DFT results

compound & symmetry & system & method & remark & result & expt. \\
\hline
TaHfN & P31m & cell parameters taken from TaNbN & DFT-r2SCAN & - & calculated energy gap 0.0 eV & - \\
Mg3SSeTe & P3m1 & - & DFT-PBE & - & mean atomic volume 28 Å³ per atom & - \\
Al2RuFeO6 & R3 & - & MACE-MPA-0 (machine-learned potential) & - & mean atomic volume 10 Å³ per atom & - \\
Cs2SnClI5 & I4mm & - & DFT-PBE & - & effective mass of electrons 0.29 mₑ & - \\
ZrNb2IrSi4 & Pm & - & PET-OMat-S (machine-learned potential) & without LO-TO splitting & ω_max(Γ) 449 cm⁻¹ & - \\
Co3NiSiPb & P3m1 & -1.5% uniaxial strain along [0001], other dimensions held & DFT-PBE & - & DOS near EF (about ±0.2 eV) 1.199 states/eV per atom; spin polarisation near the Fermi level -43.56 %; largest atomic spin magnetic moment 0.827 μB & - \\
Sc3Ga2N5 & I4/mmm & - & DFT (LDA) & - & mean atomic volume 10 Å³ per atom & - \\
Fe3CoPt3Ni5 & Pmm2 & +1% biaxial strain in the (001) plane & PET-OMat-S (machine-learned potential) & - & ΔE vs. the undeformed cell 1.869 meV per atom; average in-plane stress (σxx + σyy)/2 (tensile > 0) 2.389 GPa & - \\
HfV3Si8 & Amm2 & - & PET-OMAD-S (machine-learned potential) & without LO-TO splitting & ω_max(Γ) 492 cm⁻¹ & - \\
PbRuO2Se & P4/mmm & 15 GPa & LAK & - & calculated energy gap 0.0 eV & - \\
W4S7Te & Cm & -1.6% uniaxial strain along [100] & PBE+D3(BJ) & - & harmonic mean of the directional hole effective masses 0.790 mₑ; ΔE vs. the undeformed cell 3.370 meV per atom; stress along the uniaxial loading direction (positive for tension) -3.605 GPa & - \\
La2Co3 & Cmce & +2.4% uniaxial strain along [001] & DFT-PBEsol & - & mean atomic volume 18 Å³ per atom & unstrained La2Co3 (Cmce): volume 19.59 Å³/atom (diffraction) \\
FeGeSi & Fmmm & -1.5% biaxial strain in the (001) plane & MACE-MPA-0 (machine-learned potential) & - & ΔE vs. the undeformed cell 5.425 meV per atom; average in-plane stress (σxx + σyy)/2 (tensile > 0) -4.473 GPa & - \\
Ga2B4N5As & Cm & - & DFT-PBE & doubtful & DOS near EF (about ±0.4 eV) 0.106 states/eV per atom & - \\
Mo4RuCo & R-3m & - & PET-OMat-S (machine-learned potential) & - & minimum optical phonon frequency ω_min at the Γ point (imaginary modes negative) 71.97 cm⁻¹ & - \\
NbAlN2 & P3m1 & at 12 GPa & DFT-PBEsol & - & mean atomic volume 11 Å³ per atom & - \\
In4Al2B2Sb3As5 & Amm2 & - & DFT (LDA) & - & mean atomic volume 24 Å³ per atom & - \\
Co2PdSi6 & P-3m1 & - & MACE-MPA-0 (machine-learned potential) & - & incompressibility 175 GPa & - \\
HfZrSe4 & - & freestanding sheet, ΔL/L0 = +2.4% along the in-plane direction orthogonal to a shortest lattice vector, other dimensions clamped & HSEsol & - & conduction band minimum below the vacuum level 5.0 eV & - \\
Sn2Si3Ge5 & I-4m2 & (100) in-plane biaxial strain of +3% & MACE-MPA-0 (machine-learned potential) & - & ΔE vs. the undeformed cell 14.49 meV per atom; average in-plane stress (σxx + σyy)/2 (tensile > 0) 3.027 GPa & - \\
α-B & R-3m & (10-10) in-plane biaxial strain of -0.8% & DFT-HSE06 & - & calculated minimum direct band gap 2.365 eV & B (amorphous): smallest direct gap 1.38 eV (film, from spectral dependence of imaginary permittivity, optical constants) \\
Rb2Al2SO3 & R-3m & - & SevenNet-0 (machine-learned potential) & - & E_form -2.2 eV per atom & - \\
TiTaW2Co12 & Amm2 & (001) in-plane biaxial strain of -0.75% & DFT-PBEsol & - & a 4.986 angstrom; cell length b 7.047 angstrom; lattice parameter c 10.09 angstrom; volumetric mass density 12.21 g cm⁻³; average distance from each atom to its closest neighbor 2.479 angstrom; shortest Ti–neighbor distance in the first coordination shell 2.484 angstrom & - \\
LaFe4P12 & Im-3 & (001) in-plane biaxial strain of +1.5% & DFT-PBEsol & - & mean atomic volume 14 Å³ per atom & unstrained LaFe4P12 (Im-3): volume 14.13 Å³/atom (diffraction) \\